Computed values

Q: What does SCAN give for Mn3Sn (space group P63/mmc)?
A: The local spin moment on Mn is 3.90 μB.
Experiment gives Mn3Sn (P63/mmc) an ordered moment of 3 μB (hexagonal, AB-stacked breathing kagome, for Mn, neutron diffraction).

Task: estimate the MS2 result for rhodochrosite (manganese carbonate).
Answer: local spin moment on Mn 4.23 μB
As measured, it has an ordered moment of 5 μB (calcite, for Mn).

Task: estimate the PBE+U result for Mn2Al3Si3O11(OH)3 (space group P21/m).
Answer: local spin moment on Mn 4.29 μB

Q: What does RPBE give for L12 IrMn3 (space group Pm-3m)?
A: The local spin moment on Mn is 2.94 μB.
When it is measured, the ordered moment is 2.6 μB (L12 (AuCu3 type), for Mn).

Q: What does HSE06+D3 give for jacobsite (manganese ferrite) (remark: D3 may have made this false)?
A: The local spin moment on Mn is 3.93 μB and the local spin moment on Fe is 4.02 μB.
When it is measured, the ordered moment is 4.6 μB (spinel, for Mn, 4.2 K, tetrahedral A site, neutron diffraction) and the ordered moment is 4.6 μB (spinel, for Fe, 4.2 K, octahedral B site, neutron diffraction).

Q: What does r²SCAN give for olivine lithium manganese phosphate?
A: The local spin moment on Mn is 4.20 μB.
In the lab, LiMnPO4 (Pnma) shows an ordered moment of 5.2 μB (olivine, for Mn, neutron diffraction).

Q: What does rVV10 give for rutile manganese(II) fluoride (space group P42/mnm)?
A: The local spin moment on Mn is 4.12 μB.
Experiment gives it an ordered moment of 5 μB (rutile, for Mn).

Q: What does rVV10 give for BiMnO3 (space group C2/c)?
A: The local spin moment on Mn is 3.44 μB.
When BiMnO3 (monoclinic perovskite, C2) is measured, the ordered moment is 3.2 μB (for Mn, 20 K, neutron powder diffraction).

Task: estimate the revPBE+D3 result for chalcopyrite manganese germanium diarsenide.
Answer: local spin moment on Mn 3.61 μB

Task: estimate the r²SCAN result for cubic perovskite potassium manganese fluoride (space group Pm-3m).
Answer: local spin moment on Mn 4.20 μB
Experimentally, it has an ordered moment of 5 μB (perovskite, for Mn).

Q: What does AM05 give for Mn15Si26 (space group I-42d)?
A: The local spin moment on Mn is 0.00 μB.

Task: estimate the PBE result for manganese distannide (space group I4/mcm).
Answer: local spin moment on Mn 2.68 μB
Experimentally, it has an ordered moment of 2.33 μB (for Mn, neutron diffraction).

Task: estimate the revTPSS result for barium manganese arsenide (space group I4/mmm).
Answer: local spin moment on Mn 3.45 μB
Measurements on it find an ordered moment of 3.88 μB (tetragonal ThCr2Si2-type, for Mn, 10 K, neutron powder diffraction).

Task: estimate the r2SCANh result for tephroite (manganese orthosilicate).
Answer: local spin moment on Mn 4.25 μB
In the lab, it shows an ordered moment of 4.33 μB (tephroite, single crystal, for Mn, 20 K, M2 site, antiferromagnetic component, in applied magnetic field, polarized neutron diffraction).

Task: estimate the PBEsol result for braunite (Mn7O12Si).
Answer: local spin moment on Mn 3.81 μB

Q: What does BEEF-vdW give for alpha-MnS (space group Fm-3m)?
A: The local spin moment on Mn is 4.23 μB.
Experimentally, it has an ordered moment of 5 μB (α, for Mn, 4.2 K).

Q: What does BLYP give for MnPd (space group Pm-3m)?
A: The local spin moment on Mn is 3.82 μB.
When MnPd (CuAuI type, P4/mmm) is measured, the ordered moment is 4.4 μB (for Mn, 298 K, neutron diffraction).

Task: estimate the r²SCAN result for FeB-type manganese monoboride.
Answer: local spin moment on Mn 2.15 μB

Q: What does revPBE give for cubic perovskite rubidium manganese fluoride?
A: The local spin moment on Mn is 4.23 μB.

Task: estimate the MS2 result for B20 manganese monosilicide.
Answer: local spin moment on Mn 1.02 μB
As measured, it has an ordered moment of 0.4 μB (B20, for Mn, approximate, helical ordered state).

Q: What does PBE+D3 give for wolframite-type manganese molybdate (space group P2/c) (remark: D3 may have made this false)?
A: The local spin moment on Mn is 3.73 μB.

Q: What does HSE06+D3 give for pyrite-type manganese ditelluride (remark: D3 may have made this false)?
A: The local spin moment on Mn is 4.46 μB.
As measured, it has an ordered moment of 5 μB (pyrite, for Mn).

Task: estimate the revPBE result for Mn3S12Sb4Sm2 (space group C2/m) (remark: 4f moments left out).
Answer: local spin moment on Mn 4.17 μB

Task: estimate the PBE result for alpha-manganese sulfate.
Answer: local spin moment on Mn 4.12 μB
In the lab, it shows an ordered moment of 4.8 μB (for Mn, 4.2 K, neutron powder diffraction).